Computed values

Q: What does r2SCAN give for La2Rh4IrSb3 (space group P-4m2)?
A: The mean atomic volume is 21 A^3/atom.

Q: What does r2SCAN give for Ca2MgPd3Si4 (space group P-4m2)?
A: The mean atomic volume is 18 A^3/atom.

Task: estimate the r2SCAN result for Ni4 Sb1 Sn3 Sr2 (space group P-4m2).
Answer: mean atomic volume 21 A^3/atom

Q: What does r2SCAN give for In2 S6 Ta2 Ti1 (space group C2/m)?
A: The mean atomic volume is 22 A^3/atom.

Task: estimate the r2SCAN+U result for Mg2ZnNiO4 (space group P2/m).
Answer: mean atomic volume 9 A^3/atom

Task: estimate the r2SCAN result for Pt4 Rh3 Ru2 (space group C2/m).
Answer: mean atomic volume 14 A^3/atom

Q: What does r2SCAN give for Na4Pm3TbS8 (space group R-3m)?
A: The mean atomic volume is 24 A^3/atom.

Task: estimate the r2SCAN result for Rb2NbTe3O12 (space group R-3m).
Answer: mean atomic volume 15 A^3/atom

Task: estimate the r2SCAN result for In3 La3 Mg2 (space group Immm).
Answer: mean atomic volume 28 A^3/atom

Q: What does r2SCAN give for Ag1 Al1 La1 Zn1 (space group F-43m)?
A: The mean atomic volume is 21 A^3/atom.

Q: What does r2SCAN give for Fe4Co8Al3Si (space group R-3m)?
A: The mean atomic volume is 11 A^3/atom.

Task: estimate the r2SCAN+rVV10 result for La6 Sc1 Te8 (space group R-3).
Answer: mean atomic volume 33 A^3/atom

Task: estimate the r2SCAN result for Ce2 Li3 Se6 Th1 (space group C2/m).
Answer: mean atomic volume 25 A^3/atom

Experimentally, C1 Cl1 La2 (R-3m) has a volume of 23.54 Å³/atom (diffraction).
Task: estimate the r2SCAN result for C1 Cl1 La2 (space group R-3m).
Answer: mean atomic volume 24 A^3/atom

Q: What does r2SCAN give for YCr3Fe9 (space group Imm2)?
A: The mean atomic volume is 14 A^3/atom.

Q: What does r2SCAN+U+rVV10 give for Ba2CuCl6 (space group P21/c)?
A: The mean atomic volume is 27 A^3/atom.

Q: What does r2SCAN give for CaPaV2O8 (space group I-4m2)?
A: The mean atomic volume is 14 A^3/atom.

Task: estimate the r2SCAN result for P1 Ru1 Sc2 (space group Amm2).
Answer: mean atomic volume 18 A^3/atom

Q: What does r2SCAN give for Be1 Cd1 Se2 (space group P-4m2)?
A: The mean atomic volume is 22 A^3/atom.

Task: estimate the r2SCAN result for Mn2 Ni1 Pt8 (space group C2/m).
Answer: mean atomic volume 15 A^3/atom

As measured, C24H12I4N2 (P-1) has a volume of 13.93 Å³/atom (293 K, diffraction).
Task: estimate the r2SCAN+rVV10 result for C24H12I4N2 (space group P-1).
Answer: mean atomic volume 14 A^3/atom

Q: What does r2SCAN give for Co3 Nb1 Ti4 (space group Pmmm)?
A: The mean atomic volume is 14 A^3/atom.

Task: estimate the r2SCAN result for Ca10 Mg2 Sr1 (space group Fmmm).
Answer: mean atomic volume 42 A^3/atom

Experiment gives Cl4 Cs1 O2 Re1 (P21/c) a volume of 24.96 Å³/atom (110 K, diffraction).
Q: What does r2SCAN give for Cl4 Cs1 O2 Re1 (space group P2_1/c)?
A: The mean atomic volume is 26 A^3/atom.

Task: estimate the r2SCAN result for Cu1 Pd2 Sn1 (space group Fm-3m).
Answer: mean atomic volume 15 A^3/atom

Experimentally, C9H6N6 (P-1) has a volume of 10.11 Å³/atom (173 K, diffraction).
Task: estimate the r2SCAN+rVV10 result for C9H6N6 (space group P-1).
Answer: mean atomic volume 10 A^3/atom

Task: estimate the r2SCAN result for Ag3 F12 Na4 Pb1 (space group Im-3).
Answer: mean atomic volume 14 A^3/atom

Task: estimate the r2SCAN result for Ni5 Rh2 V1 (space group Pbam).
Answer: mean atomic volume 12 A^3/atom

Task: estimate the r2SCAN result for V2S3 (space group P-1).
Answer: mean atomic volume 17 A^3/atom

Task: estimate the r2SCAN result for Ac1 Ga1 O6 Ru1 (space group P-31c).
Answer: mean atomic volume 14 A^3/atom

Q: What does r2SCAN give for Cu2 In1 Se4 Zn1 (space group I-42m)?
A: The mean atomic volume is 23 A^3/atom.

Q: What does r2SCAN give for Ga3 Sc4 Sn1 (space group Pmm2)?
A: The mean atomic volume is 21 A^3/atom.